Computed values

Q: What does PBE give for clinopyroxene MgGeO3 [C2/c]?
A: The computed minimum direct band gap is 2.765 eV.
When MgGeO3 (Pbca) is measured, the optical gap is 5.68 eV (polycrystal, 295 K, diffuse reflectance).

Q: What does vdW-DF-cx give for the vacancy-ordered double perovskite Cs2SnCl6(1 1 0) surface [Fm-3m] (14.6 Å slab)?
A: The electron affinity (EA) is 4.51 eV.